Calculated properties

r²SCAN predicts that the Lu₆Zr₁₃N₂₀(0001) surface (R3̄m) has a WF of 6.64 eV.

r²SCAN predicts that GaSnO₂ (R3̄m) has a net magnetization of 0.00 μB/atom.

r²SCAN gives Ba₅Al₅Sn (P6̄m2) a net magnetization of 0.00 μB/atom.

r²SCAN predicts that LiNbO₂ (Cm) has a mean atomic volume of 9.8 Å^3/atom. Measurements on LiNbO2 (P63/mmc) find a volume of 9.66 Å³/atom (diffraction).

r²SCAN+D4 gives AcTe3 (Cmcm) a bulk modulus B_0 of 39 GPa.

r²SCANh gives Pb₂Lu₅Ta₁₇O₅₄ (P1) a calculated band gap with SOC of 2.32 eV, a ρ of 9.13 g/cm^3 and a signed distance to the hull of all other phases (positive above) of 42 meV atom⁻¹.

GW (G0W0 from r²SCAN) predicts that Ca₄Y₂WO₈F₄ (P1̄) (start: r²SCAN) has a calculated energy gap of 5.75 eV.

r²SCAN gives Gd₅Ru₂O₁₂ (C2/m) a ΔE_f of -2.93 eV/atom.

the study of adsorption in HSE06 (starting from r²SCAN's structures) gives the (110) surface of zinc-blende GeSi (F-43m) (slab: large) a CO adsorption energy (HSE06) of -0.88 eV.

r²SCAN gives Ti₅Ta₃Al₂B₄C₄ (P6₃/mmc) a ΔE_f of -0.86 eV/atom.

r²SCAN predicts that Zr₁₈SnAs₉Te₁₇ (P3m1) has a mean atomic volume of 27.4 Å^3/atom.

HSE06 gives La2Ti3O9 (I4/mcm) a calculated energy gap of 3.93 eV.